| Formula | Symmetry | Case | Method | Remark | Result | measured |
|---|---|---|---|---|---|---|
| AlAuPd4 | C2/m | H_i⁰ defect, 36-atom supercell, referenced to the pure elements | r2SCAN+SOC | doubtful: it includes the strain energy of another functional's geometry | ΔEf 0.25 eV | - |
| YInSe3 | P21/m | (100) surface, 20.9 Å film | HSE12 | - | ionization energy 6.34 eV | - |
| sodium metatantalate (NaTaO3) | R3c | - | r2SCAN | - | static dielectric constant ε0 90.8 | NaTaO3 (Pnma): static permittivity 113.8 (polycrystal, microwave measurement at 3.52 GHz) |
| Ir6Ta7 | R-3m | - | r2SCAN | - | lattice parameter a 5.254 Å; lattice constant c 26.76 Å; mass density 18.85 g/cm³; mean nearest-neighbor separation 2.662 Å; closest atom–atom distance 2.588 Å | - |
| NiTiO3 | R3c | As substituting for O, 1 in 24 | r2SCAN | not the ground state | lattice parameter a 5.063 Å; lattice constant c 14.02 Å; average of the 4 shortest interatomic distances from the doping site 2.308 Å; change in average atomic volume 3.834 % | - |
| Ni8InSn2 | Immm | (001) surface, 16.4 Å film | PBEsol | - | density of states within about 0.2 eV of the Fermi energy 0.957 states/eV per atom | - |
| La3Co2Ge4 | C2/m | - | SevenNet-0 (machine-learned potential) | - | lowest zone-center optical phonon frequency (negative if imaginary) 48.31 1/cm | - |
| θ-TaN | P-6m2 | Ir substituting for Ta, 1 in 18 | r2SCAN | - | density of states within about 0.4 eV of the Fermi energy 0.077 states/eV per atom | - |
| BaLi2MnO8V2 | P-3 | v_Li⁰ defect, simulation box of 42 atoms | LDA | - | total spin moment per cell 14 μ_B; largest on-site spin moment 3.994 μ_B | - |
| Hf2S4Se2V | P-3m1 | - | r2SCAN+D3(BJ) | - | lattice parameter a 3.568 Å; lattice constant c 17.80 Å | - |
| alpha-silver vanadium trioxide(001) surface | C2/c | thickness t = 5.3 Å | LDA+U | - | ionization energy 7.14 eV | - |
| TaNb3W2C3 | P3m1 | neutral Ta-on-W antisite (site 1 of 2), 36-atom cell, from the pure elements | PBEsol | - | ΔEf -0.78 eV | - |
| Al6C3N2 | R-3m | Be_Al defect (next to 1 N), 1 in every 24 substituted | PBEsol | - | ΔE_sub -0.05 eV | - |
| FPRuSr(100) surface | P4/nmm | thickness t = 4.0 Å | HISS | - | electron affinity 3.66 eV | - |
| Cu2S3Zr | P21/m | isolated sheet, 1 monolayer | MACE-MPA-0+D3(BJ) (machine-learned potential) | - | cleavage energy Ecl 0.68 J/m^2 | - |
| Co2LaNSi | Cmcm | - | LDA | doubtful: it includes the strain energy of another functional's geometry | ΔEf -0.90 eV atom⁻¹ | - |
| CaGa2Ni(110) surface | Cmcm | thickness t = 7.4 Å | r2SCAN | - | E_surf 1.22 J/m^2 | - |
| K2SrCd2O4 | C2/m | Rb substituting for K, 1 in 6 | r2SCAN+SOC | - | ΔE_sub 0.16 eV | - |
| AgAuCu2(110) surface | Pmmm | thickness t = 6.6 Å | HSE06 | - | density of states within about 0.2 eV of the Fermi energy 0.235 states/eV per atom | - |
| HfZrN | P3m1 | (11-20) surface, 11.3 Å film | r2SCAN | - | theoretical VBM–CBM gap 0.00 eV | - |
| VNICl3 | - | S substituting for Cl (site 3 of 3) in a sheet, 8.33% S | PBEsol | doubtful | ionization energy 6.35 eV | - |
| B2 InY | - | Ta_Y defect, 1 in every 16 substituted | rMS-RPBEl | - | density of states within about 0.4 eV of the Fermi energy 0.674 states/eV per atom | - |
| La2CuSn6 | Amm2 | (010) surface, 6.7 Å film | HISS | - | theoretical VBM–CBM gap 0.00 eV | - |
| CSi7Sn2 | R3m | C_Si⁰ defect (site 5 of 7), simulation box of 40 atoms | r2SCAN | - | density of states within about 0.4 eV of the Fermi energy 0.097 states/eV per atom | - |